Simulation summary

formula; space group; case; functional; remark; highest phonon wavenumber at q = 0 (without LO–TO splitting) [1/cm]; experiment
Li₂Au₃H₆; C2/m, #12; -; SevenNet-l3i5 (machine-learned potential); without LO-TO splitting; 1850; -
Sc₅Al₃N₈; P3m1, #156; -; PET-MAD-S 1.6 (machine-learned potential); without LO-TO splitting; 787; -
PtCu₄Al₂; R3m, #160; -; EAM (force field); without LO-TO splitting; 289; -
Sc3HfCu8; R3m; -; PET-OMat-S (machine-learned potential); without LO-TO splitting; 282; -
HfSeTe; P2/m, #10; uniaxially strained by -2.4% along [100]; MACE-MPA-0+D3(BJ) (machine-learned potential); without LO-TO splitting; 189; -
Y₃AlO₆; R3, #146; -; SevenNet-0 (machine-learned potential); without LO-TO splitting; 616; -
KNa₂AsO₄; I4̄2m, #121; -; SevenNet-l3i5 (machine-learned potential); without LO-TO splitting; 755; -
zinc-blende BeS; -; -; RPBE; without LO-TO splitting; 543; -
NaLiCu₂Se₂; P4mm, #99; uniaxially strained by +3% along [001]; PW91; without LO-TO splitting; 208; -
BiTeCl; P6₃mc, #186; ε_biax = +3% in the (0001) plane; PBE+D3(BJ); without LO-TO splitting; 183; -
CuAu-ordered InGaP₂; P4̄m2, #115; -; PET-MAD-S 1.6 (machine-learned potential); without LO-TO splitting; 341; InGaP2 (alloy, F-43m): highest zone-centre phonon 372 cm⁻¹ (infrared transmission)
Sc₂InAlO₆; R3, #146; -; MACE-MPA-0 (machine-learned potential); without LO-TO splitting; 631; -
Pb₂Si₆C₇Ge; P3m1, #156; -; MACE-MPA-0 (machine-learned potential); without LO-TO splitting; 836; -
Ge₂Bi₂SeTe₄; Cm, #8; -; MACE-MPA-0 (machine-learned potential); without LO-TO splitting; 161; -
cubic Laves phase NaPt₂; -; -; PBE; without LO-TO splitting; 232; -
Cd₅S₄Se; Cm, #8; -; Stillinger-Weber (force field); without LO-TO splitting; 378; -
TaS₂; -; two-dimensional structure, +1.2% in-plane biaxial strain; PET-OMAD-S (machine-learned potential); without LO-TO splitting; 379; -
CuSnSb2; R3m; -; PBEsol; without LO-TO splitting; 211; -
AlScSi2O7; C2; -; SevenNet-0 (machine-learned potential); without LO-TO splitting; 1066; -
NbWMoSi₆; Imm2, #44; -; MACE-MPA-0 (machine-learned potential); without LO-TO splitting; 395; -
rock-salt RbF; Fm3̄m, #225; ε_biax = -1% in the (110) plane; PET-MAD-S 1.6 (machine-learned potential); without LO-TO splitting; 175; unstrained RbF (Fm-3m): highest zone-centre phonon 156 cm⁻¹ (far-infrared reflection)
W₄Se₅Te₃; P3m1, #156; -; PET-MAD-S 1.6+D3(BJ) (machine-learned potential); without LO-TO splitting; 305; -
CoNi₄Pd₅; P6̄m2, #187; -; EAM (force field); without LO-TO splitting; 252; -
Cd₂SeTe; R3m, #160; ε_biax = +3% in the (0001) plane; vdW-DF2; without LO-TO splitting; 154; -
Zr₃TiN₄; P4/mmm, #123; ε_biax = -0.75% in the (001) plane; PBE; without LO-TO splitting; 595; -
Al4TeSeS2; P3m1; -; PET-OMAD-S+D3(BJ) (machine-learned potential); without LO-TO splitting; 471; -
H₄MgZnO₄; C2/m, #12; uniaxially strained by +1.5% along [010]; PBE+D3(BJ); without LO-TO splitting; 3705; -
BaSiCO; P3m1, #156; -; PBEsol; without LO-TO splitting; 640; -
In2PAs; P3m1; -; RPBE; without LO-TO splitting; 303; -
ZrTi₂N₃; I4/mmm, #139; ε_biax = -1% in the (001) plane; PBEsol; without LO-TO splitting; 630; -
Cs2HgSe; Fm-3m; -; PBEsol; without LO-TO splitting; 80; -
Ge3Si; P63mc; +1.5% shear strain between [0001] and [1-100]; Tersoff (force field); without LO-TO splitting; 430; -